Task: estimate the WC result for trigonal InZn₃LaSr (P3m1).
Answer: density of electronic states g(E) within roughly 0.2 eV on either side of the Fermi level 0.743 states/eV per atom

Q: What does PBEsol+SOC give for tetragonal MnBaGe (P4/nmm)?
A: The density of electronic states g(E) within roughly 0.2 eV on either side of the Fermi level is 0.948 states/eV per atom, the maximum local spin moment is 3.478 Bohr magnetons and the largest orbital moment magnitude on any atom is 0.019 Bohr magnetons.
Experiment gives it an ordered moment of 3.7 μB (powder, for Mn, neutron diffraction).

Q: What does HSE06 hybrid DFT give for trigonal VMo₃Ta₂C₃ (P3m1)?
A: The density of electronic states g(E) within roughly 0.2 eV on either side of the Fermi level is 0.343 states/eV per atom.

Task: estimate the DFT (PBEsol) result for rhombohedral Cu₂Pt₃ (R3̄m) (at 12 GPa).
Answer: density of electronic states g(E) within roughly 0.2 eV on either side of the Fermi level 0.789 states/eV per atom